Formula	Space group	System	Functional	Remark	Result	measured
HfTa3	Fm-3m	-	GGA-PBEsol	-	bulk elastic modulus 176 GPa	-
TiNi3Si2	C2/m	-	GGA-PBEsol	-	density of states within about 0.4 eV of the Fermi energy 0.651 states/eV per atom	-
GaInAl2N4	C2/m	uniaxial ε_[001] = +1.5%, ε⊥ = 0	mBEEF	-	calculated energy gap 2.59 eV	-
W2V2S5Te3	Pm	-2.25% isotropic strain within the (100) plane	DFT-LDA	-	density of states within about 0.4 eV of the Fermi energy 0.555 states/eV per atom	-
Ba2WAuO6	C2/m	-	r²SCAN	-	density 8.199 g/cm³; mean nearest-neighbour distance 2.089 Å; lattice parameter a 10.84 Å; cell length b 5.619 Å; lattice constant c 5.671 Å; cell angle beta (conventional cell) 118.2 °	-
Bi2O2ClBr	-	freestanding sheet, +2% equibiaxial in-plane strain	SevenNet-l3i5+D3(BJ) (machine-learned potential)	-	lowest ω_opt(Γ) (< 0 if imaginary) 49.28 1/cm	-
NaUO4	R-3m	+3.6% isotropic strain within the (0001) plane	GGA-PBEsol	doubtful: two programs disagree under PBEsol	strain-induced change in total energy 29.34 meV per atom	-
Li2ReCl6	P-31m	-	r²SCAN+rVV10	not the ground state; doubtful	electron band mass 3.07 m0	-
chromium nitride	I4/mmm	-3% uniaxial strain parallel to [100]	DFT-LDA	-	density of states within about 0.4 eV of the Fermi energy 0.816 states/eV per atom; maximum site-projected spin moment 1.630 μB	unstrained CrN (orthorhombic antiferromagnetic, Pnma): ordered moment 2.36 μB (for Cr, neutron diffraction)
GeBi2	Pbam	-	rev-vdW-DF2	-	density 8.252 g/cm³; mean nearest-neighbour distance 2.778 Å; lattice parameter a 10.95 Å; cell length b 16.46 Å; lattice constant c 4.381 Å; Bi-site bond length averaged over the 3 nearest neighbours 2.884 Å	-
CaMg5Se6	C2/m	-0.8% isotropic strain within the (100) plane	PET-MAD-S 1.6 (machine-learned potential)	-	V/N 21.2 Å^3/atom	-
HfV2TiN2	Pm	-	WC	-	calculated energy gap 0.00 eV	-